## Si-I
PET-MAD-S 1.6 (machine-learned potential) results
shear modulus (Hill average): 56.01 GPa
Young's modulus (Hill average): 138.2 GPa
elastic constant C11: 141.3 GPa
elastic constant C12: 59.34 GPa
elastic constant C44: 69.03 GPa
Poisson's ratio (Hill average): 0.234
observed: shear modulus 68.9 GPa, Young's modulus 162 GPa, C11 165.7 GPa (diamond cubic, single crystal, 300 K, picosecond acoustics phonon imaging), C12 63.93 GPa (diamond, 298 K, p-type, 410 ohm cm, ultrasound), C44 79.62 GPa (diamond, 298 K, p-type, 410 ohm cm, ultrasound), Poisson's ratio 0.22 (298 K)

## Pt3SSe3Te2 (P3m1), +1.5% biaxial (0001) strain at constant perpendicular cell length
PBE+D3(BJ) results
mean distance to the nearest neighbour: 2.576 Å
shortest distance from Te to its first shell of neighbours: 2.635 Å
longest distance from Te to its first shell of neighbours: 2.646 Å